DFT results

We ran PBEsol on HfNiPtBe3 (P213) and found that its volume per atom is 11 Å³ per atom.
We ran r2SCAN on β-magnesium dihydride (Pa-3) and found that its volume per atom is 9 Å³ per atom. Experiment gives MgH2 (P42/mnm) a volume of 10.27 Å³/atom (diffraction).
When magnesium tin nitride (MgSnN2) (Pbam) is calculated with HSE06, the volume per atom is 14 Å³ per atom.
When Be7SiN6 (C222) is calculated with r2SCAN, the volume per atom is 7 Å³ per atom.
We ran r²SCAN+rVV10 on (NO)(AsF6) (R3) and found that its volume per atom is 13 Å³ per atom.
When Ag2HgZn2 (I4/mmm) is calculated with r²SCAN+rVV10, the volume per atom is 17 Å³ per atom.
We ran r²SCAN+rVV10 on Cd4SnGe2SiAs8 (P1) and found that its volume per atom is 25 Å³ per atom.
When Ge9Si (Cmcm) is calculated with r2SCAN, the volume per atom is 23 Å³ per atom.
We ran r2SCAN on aluminogermanate sodalite Na4Al3Ge3O12I and found that its volume per atom is 17 Å³ per atom. Experimentally, it has a volume of 16.79 Å³/atom (diffraction).
We ran r2SCAN on MoSi12As6 (R-3) and found that its volume per atom is 22 Å³ per atom.
We ran r²SCAN+rVV10 on VTcTe (F-43m) and found that its volume per atom is 18 Å³ per atom.
When Zn2AuInSn2Te8 (C2/m) is calculated with r²SCAN+rVV10, the volume per atom is 31 Å³ per atom.